1. SrYZn2Ga2 [P-3m1], neutral Ga-on-Zn antisite, 24-atom cell, from the pure elements: r2SCAN+SOC formation energy E_f -0.2 eV
2. CuBiO3 [P21/c]: PBEsol (remark: doubtful) me* 1.51 mₑ
3. CaAl3Ge [P1], neutral aluminum antisite on the germanium site (AlGe), pure-element reservoirs, 25-atom supercell: r2SCAN (remark: doubtful: it includes the strain energy of another functional's geometry) formation energy E_f 0.3 eV
4. LiZr3 [I4/mmm], hafnium atom occupying a lithium lattice site (HfLi), site fraction 1/8: PBEsol density of electronic states g(E) within roughly 0.4 eV on either side of the Fermi level 1.046 states/eV per atom
5. InSbO3 [R3m]: TASK calculated energy band gap 4.4 eV
6. RuCo2Ni [P4/mmm]: r2SCAN density of electronic states g(E) within roughly 0.4 eV on either side of the Fermi level 0.873 states/eV per atom, spin polarization near the Fermi level -28.98 %, highest spin magnetic moment among all atomic sites 2.012 Bohr magnetons
7. Sc3In2Se6(010) [C2/m], film thickness 5.8 Å: HSEsol work function Φ 5.3 eV
8. CaSc2In3 [P4/mmm], barium atom occupying a calcium lattice site (BaCa), site fraction 1/4: PBEsol substitution energy E_sub 0.4 eV
9. YCoAl2 [Cmcm], (001) surface, 14.0 Å film: r2SCAN+rVV10+SOC work function Φ 4.1 eV
10. MgGa5(010) [C2/m], film thickness 8.0 Å: TASK density of electronic states g(E) within roughly 0.2 eV on either side of the Fermi level 0.323 states/eV per atom
11. Ag4GaSn [C2/m], neutral gallium vacancy (VGa), pure-element reservoirs, 24-atom supercell: SevenNet-l3i5 (machine-learned potential) formation energy E_f 0.7 eV
12. Mg4Te3Se [Pm-3m]: M06-SX photon energy at which the absorption coefficient reaches 10 μm⁻¹ 3.580 eV, reflectivity at 589 nm 22.79 %, 589 nm refractive index 2.827, k (589 nm) 0.005, 193 nm refractive index 2.410, k (193 nm) 2.421
13. VAlF5 [Immm]: HSE06 a-axis lattice constant 3.546 Å, length of lattice vector b 6.237 Å, lattice parameter c 7.595 Å, density ρ 3.418 g/cm³, ⟨dNN⟩ 1.828 Å, separation of the closest pair of atoms 1.769 Å
14. FeB [Cmcm], zirconium atom occupying an iron lattice site (ZrFe), site fraction 1/12: PBEsol a-axis lattice constant 2.909 Å, length of lattice vector b 7.602 Å, lattice parameter c 2.949 Å, average distance from the dopant site to its 7 nearest neighbors 2.320 Å, change in average atomic volume 5.538 %
15. ZnIn2S4 [P63mc], sheet, 1 layer: HSEsol calculated Eg^dir 0.311 eV; vs experiment: ZnIn2S4 (P63mc): band gap 2.98 eV (nanostructure, 4 layers, micro-absorption edge)
16. Mg6CuGa2 [P-62m], neutral gallium vacancy (VGa), supercell size: 27 atoms: r2SCAN avg. 1NN radial relaxation around the defect (+ outward, − inward) 0.010 Å, greatest distance moved by any host atom 0.152 Å